Computed values

Hf2PbC (P63/mmc) by GGA-PBEsol -> theoretical energy band gap 0.00 eV
cubic O₃PbTi, P = 6 GPa by RPBE -> cell volume per atom 12.4 Å3/atom [measured: O3PbTi (P4mm) at ambient pressure: volume = 12.62 Å³/atom (298 K, diffraction)]